| crystal | space group | theory | remark | V/N [A^3/atom] | experiment |
|---|---|---|---|---|---|
| barringerite (Fe2P) | - | r2SCAN+D4 | - | 11 | volume = 11.42 Å³/atom (85 K, diffraction) |
| RhGa3 | P42/mnm, #136 | revTPSS | - | 17 | RhGa3 (Cmc21): volume = 15.56 Å³/atom (diffraction) |
| BiTaO4 | Pnna, #52 | PBE | - | 14 | volume = 13.72 Å³/atom (diffraction) |
| orthorhombic As2O5 | - | vdW-DF-cx | - | 12 | volume = 12.07 Å³/atom (diffraction) |
| Pb7Bi4Se13 | C2/m | optB86b-vdW | - | 29 | volume = 28.43 Å³/atom (100 K, diffraction) |
| Lu5Ge3 | P63/mcm | PBE | - | 23 | - |
| epsilon-FeSi | - | HSE06 | - | 11 | - |
| K3Ta2AsSe11 | Cc | vdW-DF3-opt2 | - | 27 | volume = 27.78 Å³/atom (diffraction) |
| D022 VNi3 | - | PBEsol | - | 11 | volume = 11.31 Å³/atom (diffraction) |
| AlBr3 | P21/c, #14 | r2SCAN+D3 | - | 33 | volume = 33.86 Å³/atom (diffraction) |
| fluorite CaF2 | - | MS2 | - | 13 | volume = 13.50 Å³/atom (100 K, diffraction) |
| Ba3Sr2Ti5O15 | C2/m, #12 | vdW-DF2 | - | 13 | - |
| In | I4/mmm, #139 | revPBE+D3 | - | 26 | volume = 25.49 Å³/atom (diffraction) |
| anglesite (PbSO4) | Pnma, #62 | PBE | - | 14 | - |
| LaAl | Cmcm | optB88-vdW | - | 26 | - |
| Na2Ta4O11 | R-3c | PBEsol | - | 12 | volume = 11.99 Å³/atom (diffraction) |
| tetragonal CsPb2Br5 | I4/mcm, #140 | rev-vdW-DF2 | - | 34 | - |
| MnP-type RhGe | - | r2SCANh | - | 15 | volume = 15.01 Å³/atom (diffraction) |
| tetragonal Nb5Ge3 | - | PET-OMATPES (a learned potential that was trained on r2SCAN), at its own relaxed structure and not DFT's | - | 17 | - |
| C14 TiCr2 | - | HSE06+D3 | - | 13 | volume = 14.05 Å³/atom (diffraction) |
| monoclinic TlGaSe2 | C2/c, #15 | r2SCAN | - | 29 | volume = 28.00 Å³/atom (diffraction) |
| LiCa3OsO6 | R-3c, #167 | rev-vdW-DF2 | - | 12 | volume = 12.17 Å³/atom (290 K, diffraction) |
| orthorhombic SiSe2 | - | BLYP | it relaxed far from the starting structure | 105 | volume = 28.25 Å³/atom (diffraction) |
| ilmenite-type NaBiO3 | - | LDA | - | 14 | volume = 14.30 Å³/atom (diffraction) |